crystal  symmetry  case  observed  method  volume [Å³/atom]
SrCuGe3  I4mm  -  -  hybrid DFT (HSE06)  20.2
niobium arsenide (NbAs)  I4$_{1}$md  (110) biaxial strain, ε = +2%  unstrained NbAs (I41md): volume 17.39 Å³/atom (diffraction)  DFT (LDA)  17.4